compound  space group  system  functional  result  experimental value
Ag1 C1 N1 O1  P21/m  -3% uniaxial strain along [100]  r2SCAN+D3(BJ)-ATM  average volume per atom 14 Å3/atom  unstrained Ag1 C1 N1 O1 (P21/m): volume 14.89 Å³/atom (diffraction)
Cd1 S2 Te3 Zn4  R3m  +0.8% biaxial strain in the (10-10) plane  DFT (PBEsol)  calculated minimum direct band gap 0.323 eV  -
S3 Si1 Tl1  P-31m  +1.5% biaxial strain in the (0001) plane, other dimensions held  rVV10  ΔE vs. the undeformed cell 3.539 meV/atom; average in-plane stress (tensile positive) 1.564 GPa  -
Ag1 Ga1 Mg1 S1 Se2  P1  -  optPBE-vdW  E_f -0.8 eV/atom  -